| compound | space group | case | theory | remark | result | lab value |
|---|---|---|---|---|---|---|
| Fe5Ni | Cmmm, orthorhombic | - | PBEsol | without LO-TO splitting | highest phonon wavenumber at q = 0 (without LO–TO splitting) 332 cm⁻¹ | - |
| LiScO2 | P41212 | - | PBEsol | - | ΔHf -2.92 eV/atom | - |
| HfTi2VO8 | P2/m, monoclinic | - | LDA | - | largest atomic spin magnetic moment 0.922 Bohr magnetons | - |
| trigonal tellurium | - | - | PBE | - | mean atomic volume 34.6 A^3/atom | volume = 34.00 Å³/atom (diffraction) |
| RbGaF4 | - | (100) film, about 7 Å thick (on the ordered crystal's own axes), with Br for the outermost F | HSE06@PBE | - | ionisation energy 7.82 eV | - |
| MgSb2O6 | P42/mnm | (100) surface, 9.5 Å film | r2SCAN | - | specific surface energy 1.51 J/m² | - |
| Al4As3P | Pm | - | PET-OMAD-S (machine-learned potential) | - | VRH shear modulus G 30.62 GPa; E_VRH 79.18 GPa; highest Γ-point phonon frequency of the simulation cell 395.9 cm⁻¹; energy relative to the composition-weighted average of AlP and AlAs in their R-3m forms 10.53 meV per atom; Poisson's ratio (Hill) 0.293; Vickers hardness predicted by an empirical model 4.623 GPa | - |
| GaTe (gallium(II) telluride) | R3m, rhombohedral | nanosheet, 3-layer | rSCAN | - | computed minimum direct band gap 1.493 eV | GaTe (P63/mmc): smallest direct gap = 1.45 eV (film, optical transmission) |
| CdZnGa4O8 | C2/m, monoclinic | - | PBE | - | average nearest-neighbor distance around Ga (CN = 4) 1.972 Å | - |
| ZrGe2 | Cmcm | (001) surface, 5.7 Å film | PET-MAD-S 1.6 (machine-learned potential) | - | specific surface energy 1.43 J/m² | - |
| zinc-blende ZnO(1 1 0) slab | - | 8.2 Å thick film | PBE | - | electron affinity (EA) 4.69 eV | ZnO (P63mc): electron affinity = 4.17 eV |
| Zn2CdHgSe4 | P-42m | - | PBE | doubtful: the gap is so narrow that the bands may be inverted | conduction-band effective mass 0.03 m0 | - |
| cubic indium(III) phosphide(1 1 0) slab | F-43m, cubic | 16.8 Å thick film | PBE | - | ⟨dNN⟩ 2.560 Å; slab thickness between the outermost nuclei 15.20 Å; shortest nearest-neighbor distance 2.536 Å | - |
| ordered Zr0.5Ti0.5N(10-10) slab | R-3m, rhombohedral | 3.6 Å thick film | LDA | - | ⟨dNN⟩ 2.032 Å; slab thickness between the outermost nuclei 2.425 Å; shortest nearest-neighbor distance 1.957 Å | - |
| ScGaAlN3 | Imm2, orthorhombic | - | PBE | - | a 3.027 Å; b 4.387 Å; unit-cell parameter c 9.039 Å | - |
| Sc3Al2InN6 | Cm | - | r2SCAN | - | mass density 5.025 g/cm3; ⟨dNN⟩ 2.118 Å; a 9.799 Å; b 4.472 Å; unit-cell parameter c 6.161 Å; β angle of the conventional unit cell 108.3 degrees | - |
| FeCo2Pd2(0 0 1) slab | C2/m, monoclinic | 10.4 Å thick film | PBEsol | - | WF 4.83 eV | - |
| red zinc diphosphide | - | - | PET-OMat-S (machine-learned potential) | - | ΔHf -0.25 eV/atom | formation enthalpy = -101.7 kJ/mol, or -0.3513 eV/atom (tetragonal, 298 K) |
| Bi2Te3-type diindium tritelluride(11-20) slab | - | 6.4 Å thick film | PBE | - | WF 4.88 eV | - |
| ZnSnSb2 (zinc tin antimonide) | I-42d, tetragonal | (1 1 0) surface, 6.7 Å thick film | revPBE+D3(BJ) | - | WF 4.52 eV | - |
| ordered Hf0.5Zr0.5C | R-3m, rhombohedral | - | PBE | - | DOS within ~0.2 eV of EF 0.144 states/eV per atom | - |
| RuAsP | Pmn21, orthorhombic | - | B3LYP | - | computed widest DOS gap near the Fermi level EF 1.519 eV; computed energy gap between occupied and unoccupied states 1.519 eV | RuAsP (phase not stated): optical gap = 0.8 eV (298 K, approximate, sintered powder, diffuse reflectance) |
| In2AlGaO6 | R3, rhombohedral | - | PBEsol | - | polycrystalline transverse sound velocity 3.583 km s⁻¹; elastic-constant Debye temperature TD 538.5 K | - |
| ordered Ga0.25Al0.75N(1 0 0) slab | Pmn21, orthorhombic | 6.3 Å thick film | CHGNet 0.3.0 (machine-learned potential) | - | specific surface energy 1.50 J/m² | - |
| Si2CGe(1 0 0) slab | Pmn21, orthorhombic | 8.5 Å thick film | PBE+D3(BJ) | doubtful: it includes the strain energy of another functional's geometry | specific surface energy 1.30 J/m² | - |
| eta2-AlCu(1 0 0) slab | - | 15.9 Å thick film | PBE | - | DOS within ~0.2 eV of EF 0.261 states/eV per atom | - |
| C (carbon) | Fd-3m, cubic | (1 1 1) surface, slab thickness 6.2 Å, H-passivated | LDA | - | ionisation energy 4.08 eV | - |
| double perovskite Ba2ZnMoO6 | - | - | PBE | - | computed electronic band gap 2.28 eV | - |
| tetragonal germanium oxide(1 0 0) slab | - | 8.9 Å thick film | revPBE+D3(BJ) | doubtful: it includes the strain energy of another functional's geometry | specific surface energy 1.27 J/m² | - |
| BaTi2As2O | P4/mmm | neutral O vacancy, 24-atom cell | PBE | - | DOS within ~0.4 eV of EF 0.650 states/eV per atom | - |
| α-vanadia | - | nanosheet, 1-layer | LDA | doubtful: it includes the strain energy of another functional's geometry | ΔHf -2.43 eV/atom | - |
| IrCuAl2 | Cmme, orthorhombic | In_Al defect (12-fold site), 1 in every 16, with +1.2% equibiaxial strain parallel to (010) in the ordered crystal's frame | MACE-MPA-0 (machine-learned potential) | - | substitution energy E_sub 1.84 eV | - |